First-principles data

[GGA-PBE] RbSnBr3 (Pm-3m): V/N = 40.6 Å³ per atom
[DFT-LDA] Sn3Ti2O10 (#65), +3% shear strain between [001] and [010]: computed lowest direct bandgap = 1.373 eV
[GGA-PBEsol] defect chalcopyrite cadmium selenogallate, +4.5% biaxial strain in the (001) plane, other dimensions held: computed lowest direct bandgap = 1.206 eV [experiment: unstrained CdGa2Se4 (thiogallate, I-4): smallest direct gap 2.32 eV (300 K, allowed transition, optical)]
[PET-OMat-S (machine-learned potential)] zinc-blende ZnS (#216), +1% biaxial strain in the (111) plane: V/N = 20.5 Å³ per atom [experiment: unstrained ZnS (F-43m): volume 20.51 Å³/atom (diffraction)]
[rev-vdW-DF2] PbGeSSe (#6): formation enthalpy = -0.42 eV per atom
[optB86b-vdW] manganese thiophosphate, two-dimensional (2D) nanosheet (remark: not the ground state): electron work function = 5.21 eV
[GGA-PBE] HfTaAlC (P-3m1), on the lattice of TiTaAlC: electronic density of states near the Fermi level (within about 0.2 eV) = 0.315 states/eV per atom
[GGA-PBEsol] Hf2Ag (Cmcm): V/N = 19.5 Å³ per atom
[SevenNet-0 (machine-learned potential)] Ga2PbCeO6 (#155): V/N = 12.1 Å³ per atom
[GGA-PBE] InAgI2, two-dimensional (2D) nanosheet, +1.6% uniaxial strain along a shortest lattice vector, other dimensions held: computed band gap = 2.18 eV
[MACE-MPA-0+D3(BJ) (machine-learned potential)] Mg2TiSiO6 (Cm): V/N = 9.9 Å³ per atom
[DFT-LDA] Sn4S5Se3 (Cm), -1% biaxial strain in the (001) plane: CBM effective mass = 0.34 m_0
[GGA-PBEsol] cubic GeTe (Fm-3m): lattice parameter along the a axis = 5.908 Å, volumetric mass density = 6.450 g/cc, mean nearest-neighbour (NN) spacing = 2.954 Å [experiment: a = 6.009 Å (NaCl type, high-temperature cubic phase, above about 720 K), density 6.16 g/cm³ (cubic, 298 K)]
[optB86b-vdW] MoW2NbS8 (#25), on the lattice of NbW2MoSe8: electronic density of states near the Fermi level (within about 0.4 eV) = 0.226 states/eV per atom
[PET-OMat-S (machine-learned potential)] tetragonal barium iron arsenide (#139), -0.8% uniaxial strain along [001]: V/N = 20.1 Å³ per atom [experiment: unstrained BaFe2As2 (I4/mmm): volume 20.43 Å³/atom (293 K, diffraction)]
[MACE-MPA-0+D3(BJ) (machine-learned potential)] platinum disulphide (#164), +1% biaxial strain in the (0001) plane: softest optical mode frequency at q = 0 (negative if unstable) = 273.9 cm-1